DFT results

Task: estimate the rVV10 result for barium monoxide (space group P6₃mc) (remark: without LO-TO splitting).
Answer: highest Γ-point phonon frequency 356 cm⁻¹
Experimentally, BaO (Fm-3m) has a highest zone-centre phonon of 146 cm⁻¹ (infrared TO mode).

Task: estimate the r2SCAN+D4 result for AlGaMgSeSTe₂ (space group P1) (+1.5% equibiaxial strain in (010)).
Answer: ε_∞ (isotropic average) 5.986 and directionally averaged long-wavelength refractive index 2.447

Q: What does LDA give for BiMgS₂Br (space group C2/m)?
A: The formation energy is -1.08 eV/atom.

Task: estimate the HSE06 result for MnCu₂SiSe₄ (space group I4̄2m) (biaxially strained by +1.6% in the (001) plane, cell otherwise fixed).
Answer: lowest zone-centre optic mode frequency (negative when imaginary) 60.49 cm⁻¹

Task: estimate the PBEsol result for In₂Hg₂Cu₂TeS₅ (space group P1).
Answer: G_VRH 21.14 GPa, aggregate Young's modulus Y (VRH) 57.17 GPa, highest phonon frequency at q = 0 for the cell used in the calculation 313.6 cm⁻¹, mixing enthalpy with respect to Cm CuHgInTe₃ and Cm CuHgInS₃ 14.94 meV/atom, Hill-averaged Poisson ratio 0.352 and longitudinal wave velocity of the polycrystalline aggregate 3.885 km/s

Task: estimate the HSE06+D3 result for AuCOBr (space group Pmn2₁) (using the CuCOBr cell parameters).
Answer: calculated smallest direct gap 3.828 eV

Q: What does PBEsol give for Cs2Pd2PtSe4 (space group Fmmm) (-1.5% biaxial strain in the (010) plane)?
A: The ΔE vs. the undeformed cell is 1.263 meV/atom and the average in-plane stress (σ_xx + σ_yy)/2 (tensile > 0) is -0.485 GPa.

Task: estimate the WC result for Ta2SbAsO10 (space group P-4) (remark: doubtful: it includes the strain energy of another functional's geometry).
Answer: mixing enthalpy with respect to P4/n TaAsO₅ and P4/n TaSbO₅ 18.08 meV/atom

Task: estimate the PBEsol result for cotunnite-type magnesium hydride.
Answer: lowest zone-centre optic mode frequency (negative when imaginary) 133.7 cm⁻¹

Task: estimate the sX-LDA result for SrCuN (space group P42/mmc) (on the lattice of CaCuN).
Answer: calculated bandgap 0.49 eV

Task: estimate the PBEsol result for AlTi₂ (space group P6̄2m).
Answer: density of states N(E) averaged over approximately E_F ± 0.2 eV 0.711 states/eV per atom, polarization-averaged intraband plasma energy 2.471 eV, intraband plasma frequency ω_p (E ∥ ab) 2.585 eV, Drude plasma frequency for light polarized along c 2.224 eV, direction-averaged ρλ 21.27 10⁻¹⁶ Ω m² and product of resistivity and electron mean free path in the ab plane 21.69 10⁻¹⁶ Ω m²

Q: What does HSE06 give for LaAs₂O₄I (space group P4/mmm)?
A: The calculated bandgap is 0.00 eV.

Task: estimate the HSE06 result for Ag₂BeGeS₄ (space group I4̄).
Answer: average electron effective mass 0.24 m_0

Task: estimate the LDA result for 2H-aluminium phosphide (pressurized to 2 GPa).
Answer: calculated bandgap 1.79 eV
As measured, AlP (cubic, F-43m) at ambient pressure has a band gap of 2.42 eV.

Task: estimate the r²SCAN result for magnesium tin nitride (space group I4̄2d) (remark: doubtful: two programs disagree under PBEsol).
Answer: formation energy -0.48 eV/atom

Q: What does PBEsol+SOC give for Ru₄CrV₃ (space group Im3̄m)?
A: The calculated bandgap is 0.00 eV.

Q: What does PET-OMat-S (machine-learned potential) give for PdFe₄Cr (space group F4̄3m)?
A: The formation energy is 0.04 eV/atom.

Task: estimate the PBEsol result for CaMg2P2 (space group P-3m1).
Answer: formation energy -0.97 eV/atom

Q: What does PET-OMat-S (machine-learned potential) give for ordered V₃Sn₀.₅Ge₀.₅ (space group Pm3̄)?
A: The V/N is 14.4 Å^3/atom.

Q: What does PET-OMat-S (machine-learned potential) give for Mg₄BeSSe₄ (space group R3m)?
A: The formation energy is -1.14 eV/atom.

Q: What does HSE06 give for FeNi2MgN (space group P4/mmm)?
A: The magnetic moment is 0.60 μ_B/atom.

Q: What does HSE06 give for Ru₃Ta (space group I4/mmm)?
A: The density of states N(E) averaged over approximately E_F ± 0.2 eV is 0.744 states/eV per atom and the mean Fermi speed is 5.912 10⁵ m/s.

Q: What does HSE06 give for YLaAg (space group Cmcm)?
A: The density of states N(E) averaged over approximately E_F ± 0.2 eV is 0.876 states/eV per atom.

Task: estimate the PBEsol result for Cd3Sn2ZnO6 (space group C2).
Answer: V/N 16.8 Å^3/atom

Task: estimate the AM05 result for B2 cobalt aluminide (+1.5% [001]/[110] shear strain).
Answer: density of states N(E) averaged over approximately E_F ± 0.2 eV 0.490 states/eV per atom, mean Fermi speed 3.113 10⁵ m/s, ΔE vs. the undeformed cell 1.238 meV/atom and tangential stress 2.348 GPa

Q: What does r²SCAN give for matlockite-type BaFCl (space group P4/nmm) (+3.6% shear strain between [001] and [110])?
A: The static dielectric constant is 8.3.

Q: What does PBEsol give for Pd₃V (space group Pm3̄m) (+1.6% equibiaxial strain in (111)) (remark: not the ground state)?
A: The lowest zone-centre optic mode frequency (negative when imaginary) is 127.5 cm⁻¹.

Task: estimate the PET-OMat-S (machine-learned potential) result for FeCoSn4 (space group I422).
Answer: highest phonon frequency at q = 0 for the cell used in the calculation 195.0 cm⁻¹ and mixing enthalpy with respect to I4/mcm FeSn₂ and I4/mcm CoSn₂ 24.67 meV/atom

Task: estimate the r²SCAN result for ordered W₀.₂₅Mo₀.₇₅ (space group Immm).
Answer: density of states N(E) averaged over approximately E_F ± 0.2 eV 0.513 states/eV per atom, mean Fermi speed 7.384 10⁵ m/s, polarization-averaged intraband plasma energy 8.002 eV and direction-averaged ρλ 7.040 10⁻¹⁶ Ω m²

Q: What does PBEsol give for ZnHg6Te7 (space group R3m)?
A: The lowest zone-centre optic mode frequency (negative when imaginary) is 13.98 cm⁻¹.

Task: estimate the HSE06 result for Cu₂Sc₃ (space group I4/mmm) (pressurized to 4 GPa).
Answer: lowest zone-centre optic mode frequency (negative when imaginary) 124.1 cm⁻¹

Task: estimate the PBEsol result for ZrHfCa₂Sb₃P (space group Pm).
Answer: V/N 25.2 Å^3/atom